Computed values

With BEEF-vdW, we obtain for Hf3Au5 in P4/mmm (keeping the Ti3Au5 lattice) a density of electronic states g(E) within roughly 0.2 eV on either side of the Fermi level of 0.557 states/eV per atom. With PBEsol+SOC, we obtain for plutonium trichloride in P63/mmc a net magnetic moment μ of 1.17 Bohr magnetons per atom. With AM05, we obtain for Au2Se in Pn-3m an electron band mass of 0.29 m_e. Calculations on CaNiO2 in P4/mmm (at 4 GPa) with LDA (remark: doubtful) yield an average Fermi velocity of 2.444 10⁵ m/s, a spin polarization around the Fermi energy of -49.86 % and a maximum spin magnetic moment on a single atom of 0.370 μ_B. With r2SCAN, we obtain for Pd3NiAu2 in P4/mmm (nonmagnetic calculation) (remark: doubtful: it includes the strain energy of another functional's geometry) a total energy relative to the FM-initialised calculation of 293.1 meV per Ni atom. With PET-OMAD-S (machine-learned potential), we obtain for Ti3Cu2Al4 in C2/m a softest optical mode frequency at q = 0 (negative if unstable) of 99.48 cm⁻¹. Calculations on Li2AgF3 in P-3m1 (pressure: 3 GPa) with AM05 yield an electron band mass of 1.06 m_e. With rev-vdW-DF2, we obtain for Pt5PbP in P4/mmm ((110) in-plane biaxial strain of -1.2%) a density of electronic states g(E) within roughly 0.2 eV on either side of the Fermi level of 0.355 states/eV per atom. Calculations on L12 TiPt3 (-1% uniaxial deformation along [001]) with MEAM (force field) yield an average volume per atom of 15.3 A^3/atom. Experiment gives unstrained TiPt3 (Pm-3m) a volume of 14.80 Å³/atom (diffraction). With PBEsol, we obtain for SO3 in R-3c an elastic stiffness constant C44 of 287.2 GPa, a ν_VRH of 0.087, a longitudinal sound velocity v_l (polycrystalline) of 10.42 km s⁻¹, a v_t (polycrystal) of 7.008 km s⁻¹ and a Θ_D (elastic) of 1150 K. With r2SCAN, we obtain for NbW2Mo4 in C2/m (+0.8% uniaxial deformation along [001]) (remark: doubtful) an energy difference ΔE with respect to the unstrained lattice of 0.866 meV/atom. Calculations on C10H15N3O8 in P1 with RS-DDH yield a calculated VBM–CBM gap of 7.81 eV. Calculations on Li3MgW2Pd18 in I4mm with HSE06 yield a calculated VBM–CBM gap of 0.00 eV. With PBEsol, we obtain for rock-salt rubidium fluoride in Fm-3m (-1% uniaxial deformation along [001]) an energy difference ΔE with respect to the unstrained lattice of 0.539 meV/atom and a uniaxial normal stress (compression negative) of -0.609 GPa. With TPSS, we obtain for TiCo6Ge6 in P6/mmm a density of electronic states g(E) within roughly 0.4 eV on either side of the Fermi level of 0.716 states/eV per atom. With SevenNet-l3i5 (machine-learned potential), we obtain for NaGaSbH in P63mc an elastic stiffness constant C44 of 6.83 GPa, a ν_VRH of 0.302, a longitudinal sound velocity v_l (polycrystalline) of 2.940 km s⁻¹, a v_t (polycrystal) of 1.567 km s⁻¹ and a Θ_D (elastic) of 184.4 K. Calculations on Hg2CuTi-type Mn2CoGe ((001) biaxial strain, ε_∥ = -2.25%, ε_⊥ = 0) with r2SCAN (remark: doubtful: the run may have ended in a false, metastable or unconverged electronic or spin state) yield a half-trace of the in-plane stress tensor (compression negative) of -5.517 GPa. Calculations on Rh2RuAl4 in R3m ((0001) biaxial strain, ε_∥ = +2%, ε_⊥ = 0) with HISS yield a calculated VBM–CBM gap of 0.00 eV. Calculations on InGaAlSb3 in Cm (-3% uniaxial deformation along [001]) with HSE06 yield a cell parameter a of 14.77 Å, a b-axis length of 4.485 Å, a unit cell dimension c of 6.098 Å, a density of 5.208 g/cm^3, an average distance from each atom to its closest neighbor of 2.679 Å and a shortest Sb nearest-neighbour distance of 2.652 Å. Calculations on Ta2Nb5 in I4/mmm with PET-MAD-S 1.6 (machine-learned potential) (remark: without LO-TO splitting) yield a highest-frequency Γ mode without LO–TO splitting of 182 cm⁻¹. With r2SCAN, we obtain for LaAg5Te4 in C2/m an E_form of -0.50 eV/atom. Calculations on SrCoNi4 in P-6m2 (keeping the SrPtNi4 lattice) with PBEsol+DMFT yield a highest long-lived on-site d-electron moment in the paramagnetic (PM) phase of 1.628 μ_B and a maximum equal-time d-shell moment of 1.833 μ_B. Calculations on LiGaGeSe4 in I-4 with PBEsol yield a calculated direct band gap of 1.876 eV. Calculations on Nb2CrMn in Fm-3m with HSE06 (remark: without LO-TO splitting) yield a highest-frequency Γ mode without LO–TO splitting of 279 cm⁻¹.